Simulation summary

At the HSE06+D3(BJ) level, In3GaSe4 in R3m (+1.6% uniaxial strain along [11-20], other dimensions held) shows a calculated smallest direct gap of 0.969 eV, an energy relative to the unstrained cell of 1.699 meV/atom and a uniaxial stress, positive in tension of 1.244 GPa.
At the r²SCAN+D3(BJ)-ATM level, indium gallium aluminum arsenide (InGa₂Al₂As₅) in Imm2, no. 44 (cell parameters taken from InGa₂Al₂P₅) shows a calculated smallest direct gap of 1.409 eV.
At the r²SCAN+rVV10 level, ZnMg3SeTe3 in Pmm2 shows a calculated smallest direct gap of 2.092 eV.
At the DFT (LDA) level, CdZnS2 in P3m1 (+2% biaxial strain in the (0001) plane, other dimensions held) shows a calculated smallest direct gap of 1.055 eV.
At the EV93 level, CdLa2SiO6 in R-3 (on the lattice of MgLa2SiO6) shows a calculated smallest direct gap of 4.546 eV.
At the DFT-HSE06 level, trirutile MgBi₂O₆ shows a calculated smallest direct gap of 1.041 eV. In the lab, it shows an optical gap of 1.8 eV (diffuse reflectance).
At the DSH level, magnesium metastannate (MgSnO₃) in P2₁/m, no. 11 shows a calculated smallest direct gap of 6.005 eV.
At the HISS+SOC level, sodium silver oxide (Na₃AgO₂) in Ibam, no. 72 shows a calculated smallest direct gap of 3.093 eV.
At the DFT-PBEsol level, Li₅Br₄F in R3̄m, no. 166 shows a calculated smallest direct gap of 4.360 eV.
At the DFT-r2SCAN level, scandium gallium aluminum nitride (ScGaAl₂N₄) in P3m1, no. 156 (ε_[0001] = +0.5%, uniaxial) shows a calculated smallest direct gap of 3.531 eV.
According to DFT (LDA), Al₂PAs in P4̄m2, no. 115 (ε_[001] = +1.2%, uniaxial) has a calculated smallest direct gap of 1.353 eV.
According to DFT-PBEsol, cobalt phosphosulfide (CoPS) in Pmn2₁, no. 31 (remark: doubtful: the gap is so narrow that the bands may be crossed or inverted) has a calculated smallest direct gap of 0.922 eV.
At the HLE17 level, rhombohedral aluminum carbide in R3̄m, no. 166 (+5.4% shear deformation between [0001] and [112̄0]) shows a calculated smallest direct gap of 2.590 eV.
At the evGW@r²SCAN level, SnO2 in I-4 shows a calculated smallest direct gap of 5.773 eV. Experimentally, SnO2 (tetragonal, P42/mnm) has a band gap of 3.6 eV.
According to DFT-HSE06, Ba₂InO₃F in P4/nmm, no. 129 has a calculated smallest direct gap of 4.440 eV.
At the DFT-PBEsol level, indium gallium nitride (In₄Ga₃N₇) in R3m, no. 160 (remark: doubtful: the gap is so narrow that the bands may be crossed or inverted) shows a calculated smallest direct gap of 0.019 eV.
At the DFT-r2SCAN level, rock-salt GaN in Fm-3m (-3% biaxial strain in the (111) plane, other dimensions held) shows a calculated smallest direct gap of 4.033 eV. Experiment gives unstrained GaN (2H, P63mc) a band gap of 3.44 eV (direct).
According to DFT-HSE06, tin silicide (SnSi₅) in I4̄m2, no. 119 (cell parameters taken from GeSi₅) has a calculated smallest direct gap of 0.648 eV.
At the DFT-PBEsol level, Mg7Se2Te5 in R3m shows a calculated smallest direct gap of 1.785 eV.
According to DFT-HSE06, barium copper cadmium sulfide (Ba₂Cu₂Cd₂S₅) in C2/m, no. 12 has a calculated smallest direct gap of 2.193 eV. In experiments on it, the band gap is 2.21 eV (UV-vis diffuse reflectance).
At the HISS level, lanthanum titanium oxide (La₄Ti₃O₁₂) in R3̄, no. 148 (-1.2% (112̄0) biaxial strain) shows a calculated smallest direct gap of 5.207 eV. In the lab, La4Ti3O12 (R-3) shows an optical gap of 3.9 eV (at an unstated temperature, from a diffuse-reflectance Tauc plot, on a powder).
At the DFT-HSE06 level, dipotassium diselenide (KSe) in P6̄m2, no. 187 (cell parameters taken from RbSe) shows a calculated smallest direct gap of 2.132 eV.
At the LDA (VWN) level, cesium potassium rubidium fluoride (CsK₂Rb₂F₅) in C2/m, no. 12 shows a calculated smallest direct gap of 5.497 eV.
At the B3LYP+SOC level, sodium strontium tin chloride (Na₂SrSnCl₆) in R3, no. 146 shows a calculated smallest direct gap of 5.072 eV, a shear modulus (Hill average) of 8.63 GPa, a Young's modulus (Hill average) of 22.73 GPa, an elastic constant C11 of 32.26 GPa, an elastic constant C12 of 16.48 GPa and an elastic constant C13 of 15.27 GPa.